Computed values

Crystal; Space group; System; Functional; Remark; Result; lab value
CdLi4P2; No. 166; -; BLYP; -; "direction-averaged hole mass mh (harmonic mean) 0.673 mₑ; Hill shear modulus 18.09 GPa; isotropic Young's modulus in the Voigt–Reuss–Hill (VRH) scheme 45.27 GPa; single-crystal elastic constant C11 66.25 GPa; single-crystal elastic constant C12 11.00 GPa"; -
ε-InSe; P-6m2; neutral Se-on-In antisite (site 2 of 2), under +2% of biaxial strain in the (0001) plane, 32-atom cell; PBEsol+D3; doubtful: the moment doesn't fit the electron count, so bands are partly filled on this k-mesh; "M_tot per cell 0.584 μB; largest local spin magnetic moment μ_spin 0.273 μB"; -
Na3LiC4; Pmm2; -; GGA-PBE; -; average bond length from Na to its 7 closest atoms 2.681 angstrom; -
In2AsN; No. 115; -; GGA-PBE; -; "mass per unit volume 5.982 g/cm³; mean NN distance 2.360 angstrom; average bond length from N to its 4 closest atoms 2.278 angstrom; average bond length from As to its 4 closest atoms 2.604 angstrom"; -
SnGe3Se2Te2; No. 1; neutral vacant germanium site (site 3 of 3), 32-atom supercell, referenced to the pure elements; SevenNet-0 (machine-learned potential); doubtful; defect formation enthalpy ΔHf 0.2 eV; -
ZnCuBe4; No. 216; platinum incorporated on the copper sublattice, with 12.5% platinum; GGA-PBE; -; "lattice parameter a 6.110 angstrom; average of the 16 shortest interatomic distances from the doping site 2.572 angstrom; per-atom volume change ΔV/V0 0.667 %"; -
CdI2-type vanadium ditelluride; -; isolated sheet, 4 ML; rev-vdW-DF2; -; work function 4.9 eV; VTe2 (P-3m1): work function 4.7 eV (film, 1 layer, (001) face, 300 K, synchrotron photoemission)
D019 WCo3; P63/mmc; (0001) surface, 8.2 Å film; GGA-PBE; -; "mean NN distance 2.451 angstrom; vertical distance between the film's topmost and bottommost nuclei 6.120 angstrom; shortest interatomic contact 2.443 angstrom"; -